{"formula": "NbWS2Te2", "sg": "Cm", "xc": "r²SCAN+D3(BJ)", "unit cell dimension a [Å]": 12.99, "unit-cell parameter b [Å]": 3.437, "lattice parameter c [Å]": 5.963, "volumetric mass density [g/cm3]": 7.524, "average nearest-neighbor distance [Å]": 2.525, "lattice angle β of the conventional cell [°]": 98.82}
{"formula": "rock-salt LaAs", "sg": "Fm-3m", "case": "(001) surface, 9.3 Å film", "xc": "r2SCAN", "E_vac − E_VBM [eV]": 3.79}
{"formula": "zinc blende HgS", "experimental value": "volume 25.05 Å³/atom (diffraction)", "xc": "PBEsol", "average volume per atom [Å³ per atom]": 25.5}
{"formula": "rock salt NaCl", "case": "neutral O interstitial, in the chlorine-rich limit, using a cell of 32 atoms", "xc": "SevenNet-l3i5+D3(BJ) (machine-learned potential)", "E_form [eV]": 1.21}
{"formula": "alpha-Si3N4", "case": "neutral N monovacancy (site 2 of 4), supercell size: 28 atoms", "experimental value": "undoped Si3N4 (P31c): optical gap 5.6 eV (powder, diffuse reflectance edge)", "xc": "r2SCAN", "theoretical largest energy gap near the Fermi level [eV]": 2.589, "theoretical gap between the highest occupied and lowest unoccupied levels [eV]": 0.000}
{"formula": "HfZrSi2O8", "sg": "I-4m2", "case": "neutral Si monovacancy (site 1 of 2), 36-atom supercell, referenced to the pure elements", "xc": "PBEsol", "E_form [eV]": 15.32}
{"formula": "MgZn2S3", "case": "film, in (010) orientation,, ~12 Å slab cut parallel to the {110} planes of the cubic parent structure", "xc": "PBE0@PBE", "theoretical Eg [eV]": 4.62}
{"formula": "SiC", "sg": "P3m1", "case": "substitutional N impurity at the C site (site 4 of 5), on 1 of 20 sublattice sites", "xc": "PBE", "remark": "doubtful: it includes the strain energy of another functional's geometry", "substitutional energy [eV]": -0.01}
{"formula": "TaMoCN", "sg": "P-6m2", "xc": "r2SCAN", "average DOS within approximately ±0.2 eV of the Fermi level [states/eV per atom]": 0.458, "Fermi velocity averaged over the Fermi surface [10⁵ m/s]": 5.149}
{"formula": "calcite-type InBO3", "sg": "R-3c", "case": "Hg substituting for B, 1 in 8", "xc": "PBE", "total spin magnetic moment of the cell [μ_B]": 1, "maximum local spin moment [μ_B]": 0.199}
{"formula": "alpha-SnO", "sg": "P4/nmm", "case": "neutral Sn monovacancy, supercell size: 32 atoms", "xc": "PBE+D3", "average DOS within approximately ±0.4 eV of the Fermi level [states/eV per atom]": 0.137}
{"formula": "CdMgCl4", "sg": "C2/m", "case": "2D form, 5L", "xc": "PBEsol+D3(BJ)", "EA [eV]": 3.93}